Al12As9SbP2 in Pm, +1.2% isotropic strain within the (010) plane by CHGNet 0.3.0 (machine-learned potential) → volume 23.6 Å³ per atom
CoRu2Ni in Cm by DFT-PBEsol → volume 11.9 Å³ per atom
La3V3Tl2C2 in P-4m2 by PET-OMat-S (machine-learned potential) → volume 21.6 Å³ per atom
CoNiAl2 in P4/mmm, under an applied pressure of 1.5 GPa by EAM (force field) → volume 11.5 Å³ per atom
ordered ZnS0.5Se0.5 in P3m1, -1.2% isotropic strain within the (0001) plane by DFT (r2SCAN) → volume 20.7 Å³ per atom
Na8Ag6Fe2O9 in P-3 by PBE+U → volume 15.2 Å³ per atom
SbB3N4 in P-6m2 by DFT (LDA) → volume 10.6 Å³ per atom
MnFeNi2 in Pmmm, -0.75% isotropic strain within the (010) plane by MEAM (force field) → volume 11.5 Å³ per atom
Nd12Fe2Cd2In in I4/mmm by DFT-PBE → volume 30.0 Å³ per atom
RbO3Cl in R3m by r²SCAN+D4 → volume 17.0 Å³ per atom [measured: volume = 17.51 Å³/atom (diffraction)]
cubic perovskite CaHfO3 in Pm-3m, at 3 GPa by DFT-PBEsol → volume 13.2 Å³ per atom
CaMg2Bi2 in P-3m1, +1% biaxial strain in the (0001) plane by PBE+D3(BJ) → volume 29.9 Å³ per atom [measured: unstrained CaMg2Bi2 (P-3m1): volume = 29.76 Å³/atom (diffraction)]
anti-K2NiF4-type Ca4Sb2O by DFT-PBEsol → volume 24.9 Å³ per atom [measured: volume = 25.53 Å³/atom (diffraction)]
Pb3ZrSn2O9 in Pmm2, +1% isotropic strain within the (001) plane by DFT-PBEsol → volume 14.1 Å³ per atom
Ta2TiVC4 in P2/m, +2% isotropic strain within the (001) plane by MACE-MPA-0 (machine-learned potential) → volume 10.7 Å³ per atom
Zr3N2 in R-3c, -1% isotropic strain within the (10-10) plane by SevenNet-l3i5 (machine-learned potential) → volume 14.6 Å³ per atom